Tl2Cu3(SeO3)6 (P-1): calculated and measured properties

### Volume
| source | value | notes |
|---|---|---|
| lab | 14.19 Å³/atom | diffraction |
| DFT-r2SCAN | 14.48 Å³/atom | calculated |
| r2SCAN+U | 14.45 Å³/atom | calculated |